HSE06 gives rhombohedral B7P2Bi3Sb2 in R3m, rhombohedral a volume of 17.0 Å³ per atom. OFR2 gives Zr4MoAl3 in I4/mmm a volume of 18.8 Å³ per atom. HISS gives AuSn in Pnma a volume of 21.5 Å³ per atom. As measured, AuSn (P63/mmc) has a volume of 22.35 Å³/atom (diffraction). PET-MAD-S 1.6+D3(BJ) (machine-learned potential) gives trigonal MgCd2F6 in P-31m, trigonal a volume of 13.0 Å³ per atom. r2SCAN predicts that orthorhombic Fe2Zn2OSe3 in C222, orthorhombic has a volume of 19.2 Å³ per atom. r2SCAN predicts that tetragonal Nb4Ni4SiGe3 in I4mm, tetragonal (under uniaxial strain of +0.75% in the [110] direction) has a volume of 14.1 Å³ per atom. BEEF-vdW predicts that AgSbSn in I4mm has a volume of 25.2 Å³ per atom. r2SCAN predicts that hexagonal TiZrWN3 in P-6, hexagonal has a volume of 10.6 Å³ per atom. LDA predicts that orthorhombic RhNbO4 in Cmmm, orthorhombic has a volume of 10.9 Å³ per atom. r2SCAN predicts that orthorhombic ScGaAl2N4 in Cmmm, orthorhombic (+1% biaxial strain parallel to (100)) has a volume of 9.6 Å³ per atom. PBEsol predicts that orthorhombic CaAg2 in Imma, orthorhombic (-3% biaxial strain parallel to (010)) has a volume of 21.6 Å³ per atom. In experiments on unstrained CaAg2 (Imma), the volume is 23.05 Å³/atom (diffraction). PET-OMat-S (machine-learned potential) predicts that FeCoSn2Si2 in C2 has a volume of 15.4 Å³ per atom.